Computed values

r2SCAN run on Ga3P2As [P-3m1] finished: crystal density = 5.481 g cm⁻³, average nearest-neighbor distance ⟨dNN⟩ = 2.555 angstrom, lattice parameter a = 3.648 angstrom, c-axis lattice parameter = 9.095 angstrom, mean bond length between the Ga site and its 6 nearest neighbours = 2.597 angstrom
WC run on B3 AlP, +1.6% (111) biaxial strain, out-of-plane dimension fixed finished: harmonic mean of the directional hole effective masses = 0.335 m_e
PBE0@PBE run on ZrAl2BaO6 [P4/mmm] finished: computed direct band gap = 4.793 eV
PBEsol run on ordered Ga1.5Al0.5O3 [Cm] finished: volume = 10 A^3/atom
PET-MAD-S 1.6 (machine-learned potential) run on SrBaNBr [R3m] finished: formation energy = -1.6 eV/atom
HSE06@PBE run on Ge2SbAsSe5 [P3m1] finished: computed E_gap = 0.4 eV
SevenNet-l3i5 (machine-learned potential) run on VFeO3 [R3c] finished: volume = 10 A^3/atom
HSE06 run on chalcopyrite CdGeAs2 [I-42d], -0.75% biaxial strain in the (001) plane finished: computed E_gap = 0.3 eV; vs observed: unstrained CdGeAs2 (I-42d): band gap = 0.57 eV
r²SCAN+D3(BJ) run on ordered Mg0.25Zn0.75S [P3m1], +1.5% (0001) biaxial strain, out-of-plane dimension fixed finished: computed E_gap = 2.8 eV; vs observed: Mg0.25Zn0.75S (alloy, P63mc): band gap = 3.95 eV (film, 300 K, optical transmission)
LDA run on NiTe2 [P-3m1], with the lattice vectors of PtTe2 finished: electronic density of states near the Fermi level (within about 0.2 eV) = 0.544 states/eV per atom, ⟨vF⟩ = 5.255 10⁵ m/s
PET-OMat-S (machine-learned potential) run on tetragonal WO3 [P4/ncc], at 2 GPa (remark: without LO-TO splitting) finished: highest optical phonon frequency at Γ = 1023 1/cm
SevenNet-0 (machine-learned potential) run on YAlO3 [P3m1] finished: Hill-averaged shear modulus GH = 34.41 GPa, Young's modulus (Voigt–Reuss–Hill average) = 86.58 GPa, elastic tensor component C11 = 218.6 GPa, elastic tensor component C12 = 95.65 GPa, elastic tensor component C13 = 27.64 GPa, elastic tensor component C33 = 33.61 GPa
PBEsol run on Al2InAs2P [P3m1] finished: polycrystalline shear wave velocity = 2.988 km/s, Debye temperature (elastic) = 345.2 K
PBE+U run on Zn2Ni2OF6 [Fd-3m] finished: lattice parameter a = 9.999 angstrom
r²SCAN+D4 run on AlLaO3 [Imma], +1.2% isotropic strain within the (001) plane finished: strain energy = 3.892 meV atom⁻¹, average in-plane stress (σxx + σyy)/2 (tensile > 0) = 5.266 GPa
PBE run on Al2Ti [Cmmm], under uniaxial strain of +2.25% in the [001] direction finished: maximum distance from Ti to its first-shell neighbors = 2.987 angstrom, average transverse strain = -0.548 %
PET-OMAD-S (machine-learned potential) run on NbMo3 [R-3m] finished: lowest zone-center optical phonon frequency (negative if imaginary) = 161.8 1/cm
PBEsol run on MgCd3S2Se2 [P3m1] finished: crystal density = 4.690 g cm⁻³, average nearest-neighbor distance ⟨dNN⟩ = 2.534 angstrom, lattice parameter a = 4.183 angstrom, c-axis lattice parameter = 13.63 angstrom, mean bond length between the Cd site and its 4 nearest neighbours = 2.586 angstrom
LDA run on AlB4N4P [R3m] finished: formation energy = -1.1 eV/atom
r2SCAN run on V5Ca5O14 [P1] finished: maximum local spin moment = 2.030 μ_B
GFN1-xTB (tight binding) run on Al3P2As [P3m1], +1.6% isotropic strain within the (0001) plane finished: strain energy = 4.760 meV atom⁻¹, average in-plane stress (σxx + σyy)/2 (tensile > 0) = 2.146 GPa
PET-OMat-S (machine-learned potential) run on ordered In0.75Al0.25P0.75As0.25 [P3m1], under uniaxial strain of +0.75% in the [0001] direction finished: strain energy = 0.509 meV atom⁻¹, longitudinal stress in uniaxial tension (+) or compression (−) = 0.842 GPa
r2SCAN run on ZnGeBr6, sheet, on the lattice of CdGeBr6 finished: electron affinity = 5.6 eV
RPBE run on Si2CGe [P3m1], +3% (0001) biaxial strain, out-of-plane dimension fixed finished: electronic density of states near the Fermi level (within about 0.4 eV) = 0.150 states/eV per atom